Calculated properties

At the HSE06 level, ScInS3 (Cmc21) shows a static εr of 10.1.
According to r2SCAN0, Lu3Al5O12 (Ia-3d) has a static εr of 10.8.
According to HSEsol, ZnBeSe2 (I-42d) has a static εr of 8.3.
Experimentally, CaSe (Fm-3m) has a static permittivity of 7.8. At the r2SCAN+rVV10 level, CaSe (F-43m) shows a static εr of 5.9.
At the r2SCAN level, MgGaO(BO3) (Pnma) shows a static εr of 9.6.
At the r2SCAN+U, with HSE06's ε∞ level, Ca2MnTiO5 (Ima2) shows a static εr of 24.9.
At the HSE06 level, MgScAlO4 (Imma) shows a static εr of 10.7.
At the r2SCAN+U, with HSE06's ε∞ level, Sr2CoTeO6 (R-3) shows a static εr of 15.6.
At the r2SCAN level, LaScS3 (Pnma) shows a static εr of 21.7.
At the HSE06+D3 level, chalcopyrite copper gallium ditelluride shows a static εr of 11.0.
At the r2SCANh level, CsTlO2 (P63/mmc) shows a static εr of 15.1.
In experiments on CaSnSiO5 (C2/c), the static permittivity is 11.4 (polycrystal, microwave dielectric measurement). According to r2SCANh, malayaite (CaSnSiO5) has a static εr of 17.1.